C2H7CoO8P (P21/c): theory against experiment

Volume: calculated: r²SCAN+U+rVV10 8.28 Å³/atom | measured: 8.55 Å³/atom (130 K, diffraction)